Calculated properties

## InNaSe₂ [R3̄m]
RPBE results
mean atomic volume: 26.0 A^3/atom
expt.: volume = 23.79 Å³/atom (diffraction)

## CdCl2-type MnCl₂
HSE06 results
cell parameter a: 3.715 Å
lattice parameter c: 19.895 Å
expt.: a = 3.686 Å (CdCl2 type)

## gamma-Ni₂SiO₄
BLYP results
C33: 294 GPa
C44: 86.1 GPa
C66: 86.1 GPa
expt.: C44 = 106 GPa (single crystal, 293 K, Brillouin spectroscopy)

## Ba3GeS5 [Pnma]
LDA results
E_f: -1.70 eV atom⁻¹

## double perovskite TiMgLa₂O₆
PBE+D3 results
computed energy gap: 3.25 eV

## CuYb₂BaO₅ [Pnma]
r2SCAN+D4 results
E_f: -2.81 eV atom⁻¹

## Mn₂Ti [P6₃/mmc]
vdW-DF2 results
spin moment of titanium: 0.07 Bohr magnetons
spin moment of manganese: 0.60 Bohr magnetons

## alpha-BeO
HSEsol results
E_f: -2.95 eV atom⁻¹
expt.: formation enthalpy = -599 kJ/mol (298 K)

## beta-RuP4 [P-1]
optB88-vdW results
mean atomic volume: 16.0 A^3/atom
expt.: volume = 15.44 Å³/atom (diffraction)

## AgPd(IO3)3 [P-1]
PBE+D3 results
mean atomic volume: 15.6 A^3/atom
expt.: volume = 15.61 Å³/atom (173 K, diffraction)

## MnCoNiLi₃O₆ [C2]
PBE results
remark: the highest of several in any direction
Γ-point LO phonon wavenumber: 610 cm-1

## erlichmanite (OsS₂)
r2SCAN-L results
E_f: -0.44 eV atom⁻¹
expt.: formation enthalpy = -146.4 kJ/mol (298 K)

## spinel Cr₂HgS₄, based on the r2SCAN crystal structure
G0W0@r2SCAN with spin-orbit coupling results
computed energy gap: 1.00 eV
expt.: optical gap = 1.4 eV (optical absorption edge)

## hexagonal CrH [P63/mmc]
r2SCAN+D4 results
C33: 203 GPa
C44: 114 GPa
C66: 104 GPa

## ZnTe
r2SCAN+rVV10, at 300 K with vibrations results
mean atomic volume: 28.4 A^3/atom
expt.: volume = 28.22 Å³/atom (diffraction)

## delafossite AgInO2 [R-3m]
r2SCAN results
atomisation energy per atom: 3.97 eV atom⁻¹

## chalcopyrite FeCuS₂
LDA results
remark: the same as without the splitting, since it is a metal in LDA
highest vibrational frequency at Γ including longitudinal-transverse optical splitting: 427 cm-1

## TaFe2 [P63/mmc]
LDA results
spin moment of tantalum: 0.04 Bohr magnetons
spin moment of iron: 0.31 Bohr magnetons

## zinc-blende CdS [F4̄3m]
PBE0 results
K_0: 60 GPa
expt.: CdS (P63mc): bulk modulus = 62 GPa

## Cd₄As₂Br₃ [Pa3̄]
r2SCAN+D4 results
computed energy gap: 1.48 eV

## Ru₃Ba₄O₁₀ [Cmce]
HSEsol results
C33: 177 GPa
C44: 56.7 GPa
C66: 49.2 GPa

## rock-salt SnTe [Fm3̄m]
SCAN results
orientation-averaged shear modulus G: 30.6 GPa
isotropic Young's modulus: 74.2 GPa
ν (polycrystalline): 0.213
C11: 126 GPa
C12: 1.5 GPa
C13: 1.5 GPa
expt.: shear modulus = 20.8 GPa (isotropic average of measured elastic constants), Young's modulus = 51.2 GPa (ultrasonic pulse echo), Poisson's ratio = 0.267 (isotropic average of measured elastic constants), C11 = 109.3 GPa (298 K), C12 = 7.5 GPa (298 K)

## TaYBa₂O₆ [Fm3̄m]
PBE+D3 results
ε_inf: 4.60

## Mn₃O₄ [I4₁/amd]
r2SCAN+rVV10 results
mean atomic volume: 11.0 A^3/atom
expt.: volume = 11.21 Å³/atom (diffraction)